DFT results

With HSE06, we obtain for a (010)-oriented surface of wurtz-stannite Ag₂ZnSiS₄ (13.8 Å thick film) a computed min. direct gap of 2.696 eV. In the lab, bulk Ag2ZnSiS4 (Pc) shows an optical gap of 3.28 eV.
Calculations on a (100)-oriented surface of tetragonal thallium monosulfide (I4/mcm) (3.8 Å thick film) with HSE06 yield a computed min. direct gap of 2.137 eV. In the lab, bulk TlS (α-NaFeO2 type, R-3m) shows an optical gap of 1.0 eV (normal conditions, approximate, optical absorption).
With HSE06+D3, we obtain for PbZnSeTe (P3m1) a computed min. direct gap of 0.806 eV and a hole effective mass (harmonic mean over directions) of 0.471 m0.
Calculations on a (100)-oriented surface of Ba₂InO₃Cl (P4/nmm) (10.5 Å thick film) with HISS yield a computed min. direct gap of 3.932 eV.
Calculations on a (010)-oriented surface of dimagnesium tricarbide (C2/m) (7.0 Å thick film) with LDA yield a computed min. direct gap of 1.683 eV.
Calculations on Mg₂AgAlSe₄ (magnesium silver aluminum selenide) (I-42m) with HSE06 yield a computed min. direct gap of 2.947 eV.
Calculations on a (10-11)-oriented surface of magnesium hafnate (R-3) (17.5 Å thick film) with LDA yield a computed min. direct gap of 3.905 eV.
Calculations on a (010)-oriented surface of KAuSe (potassium gold selenide) (Cmcm) (4.1 Å thick film) with HSEsol yield a computed min. direct gap of 2.771 eV.
Calculations on a (010)-oriented surface of CsAgSe₄ (cesium silver selenide) (P2₁2₁2₁) (8.9 Å thick film) with HSE06 (remark: doubtful: the cell's symmetry or starting geometry may have kept it from a lower structure) yield a computed min. direct gap of 1.010 eV. When bulk CsAgSe4 (P212121) is measured, the band gap is 1.63 eV (optical diffuse reflectance).
Calculations on Li₃Ba₂NbN₄ (lithium barium niobium nitride) (C2/c) with r2SCAN+SOC yield a computed min. direct gap of 2.950 eV.
With HSE06, we obtain for a (010)-oriented surface of CsRbIn₂O₂ (cesium rubidium indium oxide) (Cm) (3.6 Å thick film) (remark: doubtful: the cells may differ in a second way, such as a distortion that only some of them made, so their differences needn't come from the stated change) a computed min. direct gap of 2.283 eV.
With HSE06, we obtain for KHBr₂ (I4/mcm) a computed min. direct gap of 5.544 eV and a hole effective mass (harmonic mean over directions) of 1.093 m0.
With sX-LDA, we obtain for the (001) surface of RhSbS (P213) (6.0 Å film) a computed min. direct gap of 0.736 eV.
With HSE06, we obtain for a (100)-oriented surface of Ba₂CaB₂S₆ (C2/m) (5.0 Å thick film) a computed min. direct gap of 3.414 eV.
Calculations on MgY₂HfO₆ (magnesium yttrium hafnium oxide) (P2₁/c) with r2SCAN+D3(BJ) yield a computed min. direct gap of 5.579 eV.
With HSE06+D3, we obtain for WMoS₂Se₂ (C2/m) a computed min. direct gap of 2.029 eV. As measured, WMoS2Se2 (alloy, P63/mmc) has an optical gap of 1.74 eV (nanostructure, UV-Vis absorbance).
Calculations on MgCd₂Cl₆ (magnesium cadmium chloride) (C2/m) with HSE06+D3 yield a computed min. direct gap of 5.319 eV.
With LDA, we obtain for a (11-20)-oriented surface of Mg₂SeTe (R-3m) (10.0 Å thick film) a computed min. direct gap of 0.280 eV.
With HSE06, we obtain for a (110)-oriented surface of Pb₃S₂I₂ (C2/m) (12.3 Å thick film) a computed min. direct gap of 2.498 eV.
With HSE12s, we obtain for Mg2NF (I41/amd) a computed min. direct gap of 3.857 eV and a median energy of optical excitations of 9.949 eV.
With r2SCAN+rVV10, we obtain for a sheet of TlAu3O6 (C2/m) (1 layer) a computed min. direct gap of 2.511 eV.
Calculations on a (001)-oriented surface of orthorhombic caesium permanganate (Pnma) (7.9 Å thick film) with LDA yield a computed min. direct gap of 2.426 eV.
With HISS, we obtain for a (100)-oriented surface of Cd₅OS₄ (I-4m2) (8.1 Å thick film) (remark: doubtful: the cells may differ in a second way, such as a distortion that only some of them made, so their differences needn't come from the stated change) a computed min. direct gap of 2.629 eV.
With r2SCAN, we obtain for the (110) surface of cubic Cs2NaAlF6 (Fm-3m) (9.1 Å film) a computed min. direct gap of 6.188 eV.